First-principles data

At the DFT-r2SCAN level, CdPb<sub>3</sub> (Pm-3m, No. 221) shows a volume of 29.3 Å³ per atom. At the PET-OMAD-S+D3(BJ) (machine-learned potential) level, moissanite-6H (silicon carbide) (ε<sub>biax</sub> = +0.8% in the (11-20) plane) shows a volume of 10.3 Å³ per atom. Measurements on unstrained SiC (6-layer polytype, P63mc) find a volume of 10.36 Å³/atom (diffraction). At the DFT-PBEsol level, half-Heusler lithium zinc phosphide shows a volume of 15.3 Å³ per atom. In the lab, LiZnP (F-43m) shows a volume of 16.08 Å³/atom (diffraction). At the vdW-DF-C09 level, HfPtSi (F-43m, No. 216) (ε<sub>biax</sub> = +1.2% in the (001) plane) shows a volume of 18.7 Å³ per atom. Measurements on unstrained HfPtSi (Pnma) find a volume of 15.91 Å³/atom (diffraction). At the PBE+D3(BJ) level, AlB<sub>3</sub>N<sub>4</sub> (P-4m2, No. 115) (ε<sub>biax</sub> = -2.25% in the (100) plane) shows a volume of 6.6 Å³ per atom. According to WC, ClCsO<sub>3</sub> (R3m, No. 160) has a volume of 18.8 Å³ per atom. In the lab, it shows a volume of 19.67 Å³/atom (298 K, diffraction). At the DFT-PBEsol level, Ge<sub>2</sub>Si (I4<sub>1</sub>/amd, No. 141) (ε<sub>biax</sub> = +2% in the (001) plane) shows a volume of 22.4 Å³ per atom. According to PET-MAD-S 1.6 (machine-learned potential), sodium (Im-3m, No. 229) has a volume of 37.6 Å³ per atom. When Na (Im-3m) is measured, the volume is 37.98 Å³/atom (78 K, diffraction). At the PET-OMAD-S (machine-learned potential) level, As<sub>2</sub>BGa (P-4m2, No. 115) shows a volume of 17.8 Å³ per atom. At the DFT-PBEsol level, HfSiW (I4mm, No. 107) shows a volume of 16.4 Å³ per atom. At the DFT-PBE level, potassium bismuth sulfide (R-3m, No. 166) shows a volume of 27.8 Å³ per atom. When it is measured, the volume is 27.18 Å³/atom (293 K, diffraction). According to SevenNet-l3i5+D3(BJ) (machine-learned potential), zinc-blende boron phosphide (10 GPa) has a volume of 10.8 Å³ per atom. Experiment gives BP (F-43m) at ambient pressure a volume of 11.77 Å³/atom (diffraction).